| compound | space group | case | functional | result | experimental value |
|---|---|---|---|---|---|
| ordered YIn0.5Ga0.5CO | P3m1, #156 | - | GGA-PBEsol | formation energy per atom -1.29 eV per atom | - |
| GaAl3P2As2 | Amm2 | - | HSE | calculated minimum direct band gap 2.127 eV | - |
| NiAu2Sn4 | R-3m, #166 | lattice parameters set to PdAu2Sn4 values | r²SCAN | average distance from each atom to its closest neighbor 2.712 Å; avg. NN distance at the Ni site (8 neighbors) 2.722 Å | - |
| Hf3TaAl2C2 | P-3m1, #164 | - | r²SCAN | mean density of states in a window of roughly ±0.4 eV centred on E_F 0.303 states/eV per atom | - |
| In3AlNAs3 | P3m1 | - | GFN1-xTB (tight binding) | cell volume per atom 22.7 Å³/atom | - |
| ZnP2 | Pna2_1, #33 | - | PET-MAD-S 1.6 (machine-learned potential) | Voigt–Reuss–Hill shear modulus 46.65 GPa; VRH-averaged elastic modulus E 114.8 GPa; ν (Hill average) 0.231; longitudinal sound velocity v_l (polycrystalline) 6.103 km/s; transverse wave speed c_T in a polycrystalline solid 3.610 km/s; elastic Debye temperature θ_D 440.9 K | ZnP2 (P41212): shear modulus 39.3 GPa (single crystal, ultrasonic velocities); ZnP2 (α, P41212): Debye temperature 465 K |
| Zn6S3Se2Te | R3m | - | Stillinger-Weber (force field) | C44 28.41 GPa; ν (Hill average) 0.332; longitudinal sound velocity v_l (polycrystalline) 5.383 km/s; transverse wave speed c_T in a polycrystalline solid 2.698 km/s; elastic Debye temperature θ_D 319.2 K | - |
| In4BiAs2 | P1, #1 | - | PET-OMat-S (machine-learned potential) | lowest zone-centre optic mode frequency (negative when imaginary) 18.61 cm^-1 | - |
| HfS2I2 | P-1, #2 | - | PET-MAD-S 1.6+D3(BJ) (machine-learned potential) | Voigt–Reuss–Hill shear modulus 12.15 GPa; VRH-averaged elastic modulus E 30.04 GPa; ν (Hill average) 0.237 | - |
| C20H14N2 | P-1, #2 | under 3 GPa pressure | DD-RSH-CAM | calculated E_g 3.48 eV | - |
| Hg2SSe | R3m | R3m order with 12% unlike pairs | Stillinger-Weber (force field) | total energy with respect to the R3m configuration with 25% unlike-atom pairs 0.000 meV atom⁻¹ | - |
| TiSi2C3 | P3m1, #156 | under 6 GPa pressure | r²SCAN | unit-cell edge length a 3.117 Å; c-axis length 15.57 Å; density 3.552 g/cc; average distance from each atom to its closest neighbor 1.901 Å; avg. NN distance at the Ti site (4 neighbors) 1.984 Å | - |